DFT results

According to DD-r2SCANH, lithium beryllium phosphate (LiBePO4) in I-4 has a DD-r2SCANH minimum direct gap minus fundamental gap of 0.50 eV. According to PBE, BiCaLi in Pnma has a formation enthalpy of -0.8 eV atom⁻¹. As measured, MnO (Fm-3m) has a density of 5.44 g/cm³ (given as specific gravity). At the r2SCAN+U level, MnO in P63/mmc shows a mass per unit volume of 5.36 g/cm^3. According to r2SCAN+rVV10, KSi3AsS5 in P1 has a mass per unit volume of 2.62 g/cm^3 and an energy of cohesion of 4.15 eV atom⁻¹. According to PBE, V3Fe3B2C in P-62m has a modulus of rigidity of 181 GPa and a Young's modulus of 447 GPa. Experiment gives FeGe (P213) a saturation moment per atom of 0.5 μB (cubic B20). According to PBE, B20 FeGe in P213 has a magnetization M of 0.5 μB per atom. At the G0W0 with the Bethe-Salpeter equation (from r2SCAN) level, Sr2PO3F3 in Cc shows a G0W0-BSE energy of the first direct exciton of 7.87 eV and a calculated binding energy of the exciton associated with the optical gap of 1.26 eV. According to r2SCAN, Be2UN2 in P-3m1 has an atomic volume of 9 Å^3/atom. According to PBE, sodium peroxide (NaO) in P-62m has a calculated direct band gap of 2.24 eV. At the r2SCAN+D4 level, NbTa2O6 in Immm shows an atomic volume of 13 Å^3/atom. At the r2SCAN level, GaGe2 in P4_2/ncm shows a mass per unit volume of 5.11 g/cm^3, an energy of cohesion of 3.37 eV atom⁻¹ and a density of states at the Fermi level of 0.354 per eV per atom. According to r2SCAN+rVV10, WGdO3N in P1 has a mass per unit volume of 8.77 g/cm^3, an E_compound − E_competing phases of 36 meV atom⁻¹ and an energy of cohesion of 6.91 eV atom⁻¹. According to r2SCAN, IrLi2Si3 in P6_3/mmc has a mass per unit volume of 5.70 g/cm^3, an E_compound − E_competing phases of -27 meV atom⁻¹, an energy of cohesion of 4.56 eV atom⁻¹ and a density of states at the Fermi level of 0.24 per eV per atom. At the HSE06 level, HgPb3Br6 in P-3m1 shows a calculated direct band gap of 1.21 eV. According to r2SCAN+rVV10, SrBaS4 in C2/m has a mass per unit volume of 3.51 g/cm^3, an E_compound − E_competing phases of 124 meV atom⁻¹ and an energy of cohesion of 4.33 eV atom⁻¹. According to r2SCAN, Cr2NbWO8 in C2 has a calculated direct band gap of 0.56 eV. At the r2SCAN+U level, FeMnF5 in C2 shows a max. atomic moment of 4.07 μB, a μ_0M_s of 0.00 T and an energy of the lowest non-ferromagnetic order relative to the ferromagnetic state of -97 meV per magnetic atom. According to r2SCAN+D4, LaBi3O4Te2 in P-1 has a calculated electronic band gap of 1.2 eV. When K2PdCl4 (P4/mmm) is measured, the density is 2.67 g/cm³ (flotation). At the PBE level, potassium tetrachloropalladate(II) (K2PdCl4) in P4/mmm shows a mass per unit volume of 2.50 g/cm^3, an E_compound − E_competing phases of -54 meV atom⁻¹ and an energy of cohesion of 3.02 eV atom⁻¹. According to r2SCAN+rVV10, Gd(OH)3 in R3c has a formation enthalpy of -2.0 eV atom⁻¹. At the PBE level, CsBaICl2 in Pnma shows a mass per unit volume of 3.68 g/cm^3, an E_compound − E_competing phases of 51 meV atom⁻¹ and an energy of cohesion of 3.51 eV atom⁻¹. At the HSE06 level, SnAl2Se4 in Cccm shows a calculated electronic band gap of 2.3 eV. At the r2SCAN+rVV10 level, Ta2NiS5 in Cmcm shows a mass per unit volume of 6.12 g/cm^3, an E_compound − E_competing phases of 1 meV atom⁻¹, an energy of cohesion of 5.69 eV atom⁻¹ and a density of states at the Fermi level of 0.102 per eV per atom. At the r2SCAN level, LuGa3 in Pm-3m shows a mass per unit volume of 8.84 g/cm^3, an E_compound − E_competing phases of -28 meV atom⁻¹, an energy of cohesion of 3.71 eV atom⁻¹ and a density of states at the Fermi level of 0.41 per eV per atom.